Simulation summary

δ-gadolinium disilicate in Pnma
functional: r2SCAN
ρ: 5.51 g/cm^3
energy relative to competing phases: -22 meV per atom
cohesive energy of the solid: 6.83 eV atom⁻¹
experiment: Gd2Si2O7 (phase not stated): density 5.34 g/cm³

TiWO5 in P21
functional: r²SCAN+rVV10
V/N: 11 Å3/atom

MnCr5N3 in Cm, spin polarisation off
functional: r2SCAN
heat of formation: -0.2 eV atom⁻¹

boron monophosphide (BP) in P63mc
functional: HSE06
theoretical direct gap Eg^dir: 3.82 eV
experiment: BP (F-43m): smallest direct gap 4.25 eV (film, photo- and electroreflectance)